Simulation summary

r2SCAN predicts that cubic InRuNiSc [F-43m] (remark: metallic, and in good metals electrons carry most of the heat) has an electronic thermal conductivity by Wiedemann Franz at 300 K of 50 W/(m K), a bulk over shear modulus of 2.21, a longitudinal sound speed of 5.37 km/s, a transverse sound speed of 2.85 km/s, a mean sound speed of 3.19 km/s, a Debye temperature of 379 K and a minimum lattice thermal conductivity of 0.98 W/(m K).
r2SCAN predicts that tetragonal Au4HfSc [P4/mmm] (remark: metallic, and in good metals electrons carry most of the heat) has an electronic thermal conductivity by Wiedemann Franz at 300 K of 42 W/(m K), a bulk over shear modulus of 2.54, a longitudinal sound speed of 3.90 km/s, a transverse sound speed of 1.98 km/s, a mean sound speed of 2.22 km/s, a Debye temperature of 251 K and a minimum lattice thermal conductivity of 0.63 W/(m K).
r2SCAN predicts that tetragonal RuNiY2 [P4/mmm] (remark: metallic, and in good metals electrons carry most of the heat) has an electronic thermal conductivity by Wiedemann Franz at 300 K of 86 W/(m K), a bulk over shear modulus of 2.13, a longitudinal sound speed of 4.80 km/s, a transverse sound speed of 2.58 km/s, a mean sound speed of 2.88 km/s, a Debye temperature of 320 K and a minimum lattice thermal conductivity of 0.77 W/(m K).
r2SCAN gives hexagonal Zn5Sm [P6/mmm] (remark: metallic, and in good metals electrons carry most of the heat) an electronic thermal conductivity by Wiedemann Franz at 300 K of 32 W/(m K), a bulk over shear modulus of 1.77, a longitudinal sound speed of 4.49 km/s, a transverse sound speed of 2.55 km/s, a mean sound speed of 2.83 km/s, a Debye temperature of 329 K and a minimum lattice thermal conductivity of 0.81 W/(m K).
r2SCAN gives CaMgAl [Imma] (remark: metallic, and in good metals electrons carry most of the heat) an electronic thermal conductivity by Wiedemann Franz at 300 K of 49 W/(m K), a bulk over shear modulus of 1.33, a longitudinal sound speed of 6.46 km/s, a transverse sound speed of 3.95 km/s, a mean sound speed of 4.37 km/s, a Debye temperature of 449 K and a minimum lattice thermal conductivity of 0.95 W/(m K).
r2SCAN gives orthorhombic AgMgSr2 [Amm2] (remark: metallic, and in good metals electrons carry most of the heat) an electronic thermal conductivity by Wiedemann Franz at 300 K of 34 W/(m K), a bulk over shear modulus of 2.46, a longitudinal sound speed of 3.15 km/s, a transverse sound speed of 1.62 km/s, a mean sound speed of 1.81 km/s, a Debye temperature of 164 K and a minimum lattice thermal conductivity of 0.33 W/(m K).
r2SCAN gives hexagonal AlHf4C3 [P63/mmc] (remark: metallic, and in good metals electrons carry most of the heat) an electronic thermal conductivity by Wiedemann Franz at 300 K of 37 W/(m K), a bulk over shear modulus of 1.24, a longitudinal sound speed of 5.77 km/s, a transverse sound speed of 3.60 km/s, a mean sound speed of 3.97 km/s, a Debye temperature of 483 K and a minimum lattice thermal conductivity of 1.2 W/(m K).
r2SCAN gives tetragonal CuPd3Zr2 [P4mm] (remark: metallic, and in good metals electrons carry most of the heat) an electronic thermal conductivity by Wiedemann Franz at 300 K of 65 W/(m K), a bulk over shear modulus of 2.64, a longitudinal sound speed of 5.04 km/s, a transverse sound speed of 2.53 km/s, a mean sound speed of 2.84 km/s, a Debye temperature of 330 K and a minimum lattice thermal conductivity of 0.86 W/(m K).
When YTe3 (Cmcm) is measured, the Debye temperature is 183.8 K (single crystal, calorimetric, relaxation calorimetry). r²SCAN+rVV10 predicts that orthorhombic yttrium tritelluride [Cmcm] (remark: metallic, and in good metals electrons carry most of the heat) has an electronic thermal conductivity by Wiedemann Franz at 300 K (PBEsol + spin-orbit coupling) of 41 W/(m K), a bulk over shear modulus of 1.87, a longitudinal sound speed of 3.48 km/s, a transverse sound speed of 1.94 km/s, a mean sound speed of 2.16 km/s, a Debye temperature of 207 K and a minimum lattice thermal conductivity of 0.42 W/(m K).
r2SCAN predicts that tetragonal Cu4Rh2La [I4/mmm] (remark: metallic, and in good metals electrons carry most of the heat) has an electronic thermal conductivity by Wiedemann Franz at 300 K of 17 W/(m K), a bulk over shear modulus of 2.93, a longitudinal sound speed of 4.72 km/s, a transverse sound speed of 2.29 km/s, a mean sound speed of 2.57 km/s, a Debye temperature of 309 K and a minimum lattice thermal conductivity of 0.84 W/(m K).
r2SCAN gives hexagonal VScB4 [P6/mmm] (remark: metallic, and in good metals electrons carry most of the heat) an electronic thermal conductivity by Wiedemann Franz at 300 K of 68 W/(m K), a bulk over shear modulus of 0.97, a longitudinal sound speed of 11.4 km/s, a transverse sound speed of 7.49 km/s, a mean sound speed of 8.20 km/s, a Debye temperature of 1184 K and a minimum lattice thermal conductivity of 3.4 W/(m K).
r2SCAN predicts that GdRh3C [Pm-3m] (remark: metallic, and in good metals electrons carry most of the heat) has an electronic thermal conductivity by Wiedemann Franz at 300 K (PBEsol) of 33 W/(m K), a bulk over shear modulus of 2.79, a longitudinal sound speed of 5.32 km/s, a transverse sound speed of 2.62 km/s, a mean sound speed of 2.94 km/s, a Debye temperature of 359 K and a minimum lattice thermal conductivity of 0.99 W/(m K).
r2SCAN predicts that cubic SnCu4Mg [F-43m] (remark: metallic, and in good metals electrons carry most of the heat) has an electronic thermal conductivity by Wiedemann Franz at 300 K of 76 W/(m K), a bulk over shear modulus of 1.80, a longitudinal sound speed of 5.12 km/s, a transverse sound speed of 2.89 km/s, a mean sound speed of 3.22 km/s, a Debye temperature of 395 K and a minimum lattice thermal conductivity of 1.0 W/(m K).
r2SCAN gives cubic WVNbTa [F-43m] (remark: metallic, and in good metals electrons carry most of the heat) an electronic thermal conductivity by Wiedemann Franz at 300 K of 51 W/(m K), a bulk over shear modulus of 2.55, a longitudinal sound speed of 4.80 km/s, a transverse sound speed of 2.44 km/s, a mean sound speed of 2.73 km/s, a Debye temperature of 319 K and a minimum lattice thermal conductivity of 0.83 W/(m K).
r2SCAN gives tetragonal PtRh2Nb3 [P4/mmm] (remark: metallic, and in good metals electrons carry most of the heat) an electronic thermal conductivity by Wiedemann Franz at 300 K (PBEsol) of 41 W/(m K), a bulk over shear modulus of 2.67, a longitudinal sound speed of 5.51 km/s, a transverse sound speed of 2.76 km/s, a mean sound speed of 3.09 km/s, a Debye temperature of 367 K and a minimum lattice thermal conductivity of 0.97 W/(m K).
r2SCAN gives Rb4Au7Sn2 [R-3m] (remark: metallic, and in good metals electrons carry most of the heat) an electronic thermal conductivity by Wiedemann Franz at 300 K of 8.3 W/(m K), a bulk over shear modulus of 3.72, a longitudinal sound speed of 2.60 km/s, a transverse sound speed of 1.16 km/s, a mean sound speed of 1.31 km/s, a Debye temperature of 125 K and a minimum lattice thermal conductivity of 0.28 W/(m K).